compound  space group  system  functional  remark  result  measured
Hf₂ZrTi₂N₅  I4/mmm, no. 139  oxygen replacing nitrogen (O_N) (next to 4 Hf, 1 Ti and 1 Zr), x_O = 20%  LDA  -  density of states within about 0.4 eV of the Fermi level 0.341 states/eV per atom  -
Fe₃C₂  I4/mmm, no. 139  -  PBE  -  volume 9.2 Å³ per atom  -
tetragonal LaNbO₄  -  -  PBE  -  volume 14.4 Å³ per atom  LaNbO4 (C2/c): volume = 13.95 Å³/atom (diffraction)
FeB-type HfSi  Pnma  (100) surface, 3.4 Å film  PBE  -  mean distance to the nearest neighbour 2.548 Å; distance between the film's outermost nuclei 1.945 Å; shortest distance between two atoms 2.481 Å  -
C49 ZrSi₂  -  neutral vacancy on the silicon sublattice (V_Si) (next to 2 Si and 6 Zr), 30-atom simulation cell, Si-rich chemical potentials  PBEsol  -  defect formation energy 1.45 eV  -
CdNiTiTe₄  R3m, no. 160  freestanding sheet, 2 ML  LDA  -  cleavage energy 0.28 J/m²  -
B20 CrSi  -  -  PBEsol  -  volume 11.8 Å³ per atom  volume = 12.33 Å³/atom (diffraction)
W2Mo  C2/m  (100) surface, 4.8 Å film  r²SCAN  -  density of states within about 0.2 eV of the Fermi level 1.803 states/eV per atom  -
SnSi₅C₆  P31m, no. 157  neutral vacancy on the carbon sublattice (V_C) (site 3 of 3), 36-atom simulation cell, with respect to the elemental phases  r²SCAN  -  defect formation energy 3.92 eV  -
ScCo2Si2  I4/mmm  (100) surface, 7.5 Å film  LDA  doubtful: it includes the strain energy of another functional's geometry  surface energy 2.65 J/m²  -
(1 1 0)-oriented chalcopyrite ZnSnP₂ surface  I4̄2d, no. 122  4.0 Å thick film  HSE06@PBE  -  calculated smallest direct gap 2.213 eV  bulk ZnSnP2 (I-42d): band gap = 1.45 eV (298 K)
Hf₂TiSe₆  R3̄, no. 148  freestanding sheet, 1-layer slab  LDA  doubtful  work function 5.49 eV  -
Sn₂Ge₂SSe₃  Pm, no. 6  freestanding sheet, 1-layer slab  HSE06@PBE  -  calculated band gap 1.18 eV  -
Li₃AsO₄  Pmn2₁, no. 31  neutral vacancy on the oxygen sublattice (V_O) (site 1 of 3), 32-atom simulation cell, with respect to the elemental phases  PBEsol  -  defect formation energy 3.26 eV  -
GaP  P3m1, no. 156  silicon replacing gallium (Si_Ga), doped at 1 in 18, biaxially strained by +0.75% in the (0001) plane  HSE06  -  calculated widest gap near the Fermi level 1.429 eV; calculated gap between filled and empty levels 0.000 eV; largest spin moment on one atom 0.082 μB  GaP (F-43m): band gap = 2.25 eV (p-type)
Ge₇C  P4̄3m, no. 215  neutral copper at an interstitial site (Cuᵢ), periodic cell with 32 atoms  GFN1-xTB (tight binding)  -  density of states within about 0.4 eV of the Fermi level 0.167 states/eV per atom  -